Computed values

GaSiGe2 (P1), P1 order with 62% unlike pairs
functional: PBE+D3(BJ)
remark: doubtful
density of states within about 0.4 eV of the Fermi level: 0.340 states/eV per atom

fluorite-type PtSn$_2$
functional: MACE-MPA-0 (machine-learned potential)
volume: 23.5 Å³/atom
measured: volume = 22.19 Å³/atom (diffraction)

HfTiTa$_2$Nb$_2$C$_6$ (P3m1)
functional: LDA
volume: 10.8 Å³/atom

Co2Ru2GeSi3 (Pm)
functional: LAK
calculated band gap: 0.00 eV

TaSnSe$_4$ (tantalum tin selenide) (P2/m)
functional: GGA-PBE
remark: doubtful: it includes the strain energy of another functional's geometry
formation energy: -0.52 eV/atom

Mo3ReS8 (P-6m2), +2.4% biaxial strain in the (0001) plane, other dimensions held
functional: GFN1-xTB (tight binding)
remark: doubtful: it relaxed to a cell whose proportions differ from the given one's by over 8%
density of states within about 0.4 eV of the Fermi level: 0.201 states/eV per atom
energy relative to the unstrained cell: 12.16 meV/atom
mean in-plane stress, positive in tension: 4.358 GPa

SrAl$_2$TiO$_6$ (strontium aluminum titanium oxide) (R32)
functional: HSE06
calculated smallest direct gap: 3.266 eV

intermetallic W$_3$Ta (P2/m), keeping the W$_3$Mo lattice
functional: GGA-PBE
density of states within about 0.2 eV of the Fermi level: 0.344 states/eV per atom
mean Fermi velocity: 7.858 10⁵ m/s
Drude plasma energy (mean over directions): 6.678 eV
resistivity times mean free path, ρλ (mean over directions): 10.23 10⁻¹⁶ Ω m²

trigonal Te (P3121)
functional: optB88-vdW
bulk modulus: 45 GPa
measured: bulk modulus = 23 GPa (298 K, isothermal)

PbAs$_2$Nb$_2$O$_9$ (I4/mmm)
functional: LDA
hole mass (harmonic mean over directions): 1.932 m_e

SrPbZr$_2$O$_6$ (strontium lead zirconium oxide) (Pmm2), [010] axis strained uniaxially by +1.5%
functional: GGA-PBEsol
calculated smallest direct gap: 3.329 eV

ordered Ba₀.₅Ca₀.₅O (P6̄m2)
functional: r2SCAN+D3(BJ)
formation energy: -2.84 eV/atom